Computed values

trimanganese carbide (Mn₃C) (space group I4̄2m) by DFT-r2SCAN => E_f 0.12 eV/atom; vs experiment: Mn3C (α): formation enthalpy -15.06 kJ/mol (298 K)
cobalt(III) oxyfluoride (CoOF) (space group Cm) by r2SCAN+U+rVV10 => maximum local magnetic moment 2.82 μ_B, spontaneous magnetization 0.00 T, ferromagnetic stabilization energy relative to the lowest competing magnetic order -158 meV per magnetic atom
RbPSe3 (space group P3121) by HSEsol => volume 30.1 Å^3/atom; vs experiment: volume 29.22 Å³/atom (100 K, diffraction)
Br₂CSc₂ (space group P3̄m1) by r2SCAN+D4 => E_f -1.53 eV/atom